Simulation summary

formula; symmetry; case; theory; remark; volume per atom [Å³ per atom]; measured
monoclinic In4Ga4SSe7; Pm, no. 6; ε_[010] = -2.4%, uniaxial; PBE+D3(BJ); -; 26.2; -
orthorhombic Pd5PtGe3; Amm2, no. 38; biaxial ε_∥ = +3%, (001) plane; PET-OMAD-S (machine-learned potential); -; 15.2; -
rhombohedral TaMoC2; R-3m, no. 166; under 3 GPa; PET-MAD-S 1.6 (machine-learned potential); -; 10.6; -
monoclinic GaAl7P8; Pm, no. 6; ε_[010] = +1%, uniaxial; GFN1-xTB (tight binding); -; 21.7; -
orthorhombic BaPbTi2O6; Pmm2, no. 25; -; MACE-MPA-0 (machine-learned potential); -; 14.0; -
MoReS6; P4/m; at 8 GPa; SevenNet-l3i5 (machine-learned potential); -; 19.8; -
tetragonal CoAu3AgCd3; P4mm, no. 99; ε_[001] = -0.8%, uniaxial; PBE; -; 18.1; -
orthorhombic Pb2SbPO6; Pmm2, no. 25; -; PBEsol; -; 14.6; -
AgCrSe2; R3m; -1.5% biaxial strain in the (11-20) plane; PET-OMat-S (machine-learned potential); -; 21.2; unstrained AgCrSe2 (R3m): volume 20.74 Å³/atom (300 K, diffraction)
tetragonal Bi2ScAlO6; P4/mmm, no. 123; -; CHGNet 0.3.0 (machine-learned potential); -; 12.2; -
tetragonal BaSrTi2O6 (BST50); P4/mmm, no. 123; under 3 GPa; PBE; -; 12.5; -
monoclinic RhCu3Al8; C2, no. 5; biaxial ε_∥ = -2.4%, (001) plane; LDA; -; 14.1; -
tetragonal NbRu; -; ε_[110] = -0.5%, uniaxial; PBE; -; 16.1; unstrained NbRu (P4/mmm): volume 15.88 Å³/atom (diffraction)
rhombohedral Sn2Si3Ge5; R3m, no. 160; -; SevenNet-l3i5 (machine-learned potential); -; 24.6; -
Ga2AlPAs2; I-4m2; -1.2% biaxial strain in the (100) plane; GFN1-xTB (tight binding); -; 22.3; -
monoclinic CoTiNi2Ge4; Pm, no. 6; biaxial ε_∥ = +1%, (100) plane; PBEsol; -; 14.1; -
orthorhombic TaMoW2; Pmmm, no. 47; -; PBEsol; -; 16.0; -
orthorhombic LaGe2NbO6; Amm2, no. 38; -; PBE; -; 17.5; -
tetragonal Sr2HfTaO6; P4/mcc, no. 124; -; PBE; -; 13.6; -
orthorhombic SiGe; Imm2, no. 44; biaxial ε_∥ = -2.25%, (100) plane; GFN1-xTB (tight binding); -; 22.5; -
isoferroplatinum (Pt3Fe); -; -; r²SCAN; not the ground state; 14.7; volume 14.42 Å³/atom (diffraction)
TiSnSe4; Cmmm; -; PBEsol; -; 24.6; -
rhombohedral LiAsO3 (lithium metaarsenate); R-3c, no. 167; biaxial ε_∥ = +0.5%, (0001) plane; SevenNet-0 (machine-learned potential); -; 11.8; unstrained LiAsO3 (R-3): volume 9.48 Å³/atom (diffraction)
tetragonal CoRuAl2; P4/mmm, no. 123; ε_[001] = -3%, uniaxial; PBEsol; -; 12.2; -
Ni2ReSn; Fm-3m; -; LDA; doubtful; 13.3; -
trigonal AlBN2; P3m1, no. 156; under 8 GPa; PET-OMat-S (machine-learned potential); -; 8.1; -
orthorhombic ZrTiO4 (zirconium titanate); Cmmm, no. 65; -; rigid-ion Morse (force field); -; 11.6; -
hexagonal Mg5In; P-62m, no. 189; biaxial ε_∥ = +0.8%, (0001) plane; PBE; -; 23.2; -
orthorhombic LiC; Immm, no. 71; biaxial ε_∥ = +3%, (001) plane; PBE+D3(BJ); -; 11.9; unstrained LiC (Immm): volume 11.99 Å³/atom (diffraction)
tetragonal HfTiO4 (hafnium titanate); I-4m2, no. 119; -; PBE+U; -; 13.2; -
CdZnO2; P-4m2; -; LDA; -; 13.4; -
monoclinic MgZn5O6; Cm, no. 8; biaxial ε_∥ = +1.6%, (001) plane; LDA; -; 11.7; -